DFT results

The (110) surface of rock-salt LiCl (space group Fm-3m) (3.6 Å film) was studied in HSE06+D3(BJ), where its theoretical VBM–CBM gap equals 6.46 eV. As measured, bulk LiCl (rock salt, Fm-3m) has a band gap of 9.4 eV (mostly low-temperature values). Within PBE+D3(BJ), BeGePAs (space group R3m, rhombohedral) is found to have a density of electronic states g(E) within roughly 0.4 eV on either side of the Fermi level of 0.089 states/eV per atom. Within PBE, Nb substituting for Ta in HfTaSe4 (space group P-3m1) (1 in 4) is found to have a density of electronic states g(E) within roughly 0.4 eV on either side of the Fermi level of 0.356 states/eV per atom. In-site Ca (CaIn) in a sheet of BiInSe$_3$ (under -0.8% of biaxial strain in its plane, 1 in 7) was studied in r2SCAN, where its theoretical widest DOS gap near the Fermi level E$_F$ equals 1.511 eV and its theoretical HOMO-LUMO gap equals 0.000 eV. B2 CoFe was studied in MEAM (force field), where its atomic volume equals 11.7 Å³/atom. When it is measured, the volume is 11.66 Å³/atom (diffraction). Within RPBE, a neutral Ge monovacancy (VGe) (site 3 of 3) in Ge$_3$Si$_3$N$_8$ (space group Pm, monoclinic) (28-atom cell, from the pure elements) (remark: doubtful: it includes the strain energy of another functional's geometry) is found to have a ΔE$_f$ of 8.46 eV. Within LAK, IrWO$_5$ (space group Amm2, orthorhombic) is found to have a density of electronic states g(E) within roughly 0.4 eV on either side of the Fermi level of 0.255 states/eV per atom. The (101) facet of CdIn$_2$Se$_4$ (space group I$\bar{4}$2m, tetragonal) (15.9 Å film) was studied in PBE, where its theoretical VBM–CBM gap equals 0.85 eV. As measured, bulk CdIn2Se4 (α, P-42m) has a band gap of 1.55 eV (indirect, photoconductivity). The (010) facet of Pb$_2$O$_3$ (space group P2$_1$/c, monoclinic) (11.5 Å film) was studied in PBE, where its theoretical VBM–CBM gap equals 0.89 eV. Within HSE06, the (110) surface of zinc-blende ZnS (space group F-43m) (3.8 Å film) is found to have an E$_{vac}$ − E$_{CBM}$ of 2.77 eV. When it is measured, the electron affinity is 3.8 eV ((110) face, photoemission ionisation energy minus band gap). PbZr2SnO8 (space group Cmm2) was studied in SevenNet-0+D3(BJ) (machine-learned potential), where its shear modulus (VRH average) equals 68.67 GPa, its Hill Young's modulus E$_H$ equals 181.5 GPa, its maximum phonon frequency at Γ (simulation cell) equals 710.1 cm⁻¹ and its excess enthalpy over a mechanical mixture of Cmmm PbSn$_3$O$_8$ and Cmmm PbZr$_3$O$_8$ equals 17.50 meV per atom. Within PET-OMAD-S (machine-learned potential), the (001) facet of PdPtTe$_2$ (space group C2/m, monoclinic) (6.8 Å film) is found to have a surface energy γ of 0.73 J/m2.